Simulation summary

At the DFT (r2SCAN) level, WRe₄Al (F-43m, #216) shows a volume per atom of 15.7 Å³/atom.
According to DFT (r2SCAN), FeAu₃C₆N₆ (P-31m, #162) has a net spin moment of 0.04 μB per atom.
According to PET-MAD-S 1.6 (machine-learned potential), CaMgNiGa₂ (P4/mmm, #123) (under 6 GPa) has a volume per atom of 18.3 Å³/atom.
According to DFT (r2SCAN), Na₃CrCl₆ (P-31c, #163) has a cell length a of 6.798 Å, a unit-cell edge length c of 12.04 Å, a ρ of 2.299 g cm⁻³ and a mean nearest-neighbour (NN) spacing of 2.486 Å.
According to hybrid DFT (HSE06), K2PdHg2Cl8 (C2/m) (+1.5% biaxial strain in the (100) plane) has a calculated band gap of 3.49 eV.
According to M05, ScGeIO₆ (P312, #149) (remark: doubtful: the cell's symmetry or starting geometry may have kept it from a lower structure) has a calculated band gap of 3.69 eV.
At the N12 level, C₂H₈ClN (C2/m, #12) shows a me* of 1.02 m_0.
According to DFT (r2SCAN), MgAg2GeSe4 (Fmm2) has a ρ of 5.049 g cm⁻³ and a mean nearest-neighbour (NN) spacing of 2.475 Å.
According to r²SCAN+D3(BJ), C12H4N4S3 (Pna21) has a lowest zone-centre optic mode frequency (negative when imaginary) of 21.46 cm⁻¹.
According to rVV10, C14H12N2O4 (P-1) (at 1.5 GPa) (remark: doubtful: the cell's symmetry or starting geometry may have kept it from a lower structure) has a calculated band gap of 2.66 eV.
According to r²SCAN+D3(BJ), Pt₃PdS₈ (R-3m, #166) has a cell length a of 7.044 Å, a unit-cell edge length c of 16.42 Å, a ρ of 6.695 g cm⁻³ and a mean nearest-neighbour (NN) spacing of 2.383 Å.
At the DFT (r2SCAN) level, NiAl₂B₂ (P4/mbm, #127) shows a density of states within about 0.2 eV of the Fermi energy of 0.279 states/eV per atom, a G_VRH of 116.6 GPa, an E_Hill of 291.4 GPa, a C11 of 413.9 GPa, a C12 of 77.46 GPa and a C13 of 103.9 GPa.
According to vdW-DF3-opt1, InAl₄As₄Sb (I-4m2, #119) has a hole eff. mass (directional harmonic avg.) of 0.164 m_0.
At the DFT-PBEsol level, Ca3STe2 (P-3m1) shows an elastic-constant Debye temperature TD of 293.1 K.
According to DFT (r2SCAN), Cs₂NiGe₂O₆ (C222₁, #20) has a net spin moment of 0.18 μB per atom.
At the DFT (r2SCAN) level, Ba₂SrSn₂O₇ (I4/mmm, #139) shows a cell length a of 4.119 Å, a unit-cell edge length c of 21.43 Å, a ρ of 6.500 g cm⁻³, a mean nearest-neighbour (NN) spacing of 2.221 Å, a minimum distance from O to its nearest neighbors of 2.033 Å and a maximum distance from O to its first-shell neighbors of 2.072 Å.
According to r²SCAN0, CdZnGeSe₄ (I-4, #82) (ε_biax = -3% in the (001) plane) has a calculated direct band gap of 2.752 eV.
At the r²SCAN+SOC level, V₆Cr₂Mo₃In (Immm, #71) shows a density of states within about 0.4 eV of the Fermi energy of 0.776 states/eV per atom.
At the MACE-MPA-0 (machine-learned potential) level, MgZn₃Se₂Te₂ (Cmmm, #65) (remark: without LO-TO splitting) shows a highest-frequency Γ mode without LO–TO splitting of 225 cm⁻¹.
According to DFT-PBEsol, CrIr3Ru2 (Amm2) (-1% uniaxial strain along [010]) has a density of states within about 0.2 eV of the Fermi energy of 0.749 states/eV per atom, a strain energy per atom of 2.637 meV atom⁻¹ and an axial stress under uniaxial loading (tensile positive) of -6.180 GPa.
According to DFT (r2SCAN), Ti3VC2P2 (P-6m2) (P-6m2 order with 15% unlike pairs) has a volume per atom of 12.2 Å³/atom.
At the r²SCAN+D3(BJ) level, In₂STe₂ (P2/m, #10) shows a mean In-site bond distance (CN = 6) of 2.915 Å.
According to PBEsol+SOC, HfCrPd₆ (P4/mmm, #123) has a density of states within about 0.2 eV of the Fermi energy of 0.871 states/eV per atom, a largest local magnetic moment (spin contribution) of 2.957 μ_B and a largest orbital moment magnitude on any atom of 0.029 μ_B.
At the PET-OMat-S (machine-learned potential) level, Mn2Rh3Sb (P-3m1) (+3% biaxial strain in the (0001) plane) shows a volume per atom of 15.8 Å³/atom.
At the DFT-PBEsol level, CaLi₄As₂ (C2/m, #12) (same cell size and shape as CaLi₄P₂) shows a hole eff. mass (directional harmonic avg.) of 0.329 m_0.
According to DFT-PBEsol, HfMnCoPt (Pmmm, #47) (ε_biax = +0.5% in the (001) plane) has a net spin moment of 0.95 μB per atom.
According to DFT-PBEsol, Hf₄Nb₄Mo (I4/mmm, #139) (ε_[100] = +2.4%, uniaxial) has a density of states within about 0.2 eV of the Fermi energy of 1.463 states/eV per atom, a strain energy per atom of 4.748 meV atom⁻¹ and an axial stress under uniaxial loading (tensile positive) of 3.562 GPa.
At the DFT (LDA) level, RuGe (P6/mmm, #191) shows a calculated band gap of 0.00 eV. In the lab, RuGe (B20 cubic, P213) shows a band gap of 0.15 eV (ceramic, electrical resistivity).
At the DFT-PBEsol level, MgLi₂SiS₄ (I-42m, #121) shows a lowest zone-centre optic mode frequency (negative when imaginary) of 110.7 cm⁻¹, an ε∞ (isotropic average) of 4.317, a direction-averaged n(0) of 2.078 and a linear birefringence (e-ray index minus o-ray index) of -0.024.
At the DFT-PBEsol level, In₆NP₄As (P3m1, #156) shows a volume per atom of 24.1 Å³/atom.
At the PET-OMat-S (machine-learned potential) level, PtZn₂Si (P6₃/mmc, #194) shows a G_VRH of 36.32 GPa, an E_Hill of 99.53 GPa, a C11 of 212.3 GPa, a C12 of 154.7 GPa, a C13 of 55.65 GPa and a C33 of 211.7 GPa.
At the PET-OMAD-S (machine-learned potential) level, Ba₂PbTiO₆ (Fm-3m, #225) (ε_biax = +2% in the (001) plane) shows a volume per atom of 14.4 Å³/atom.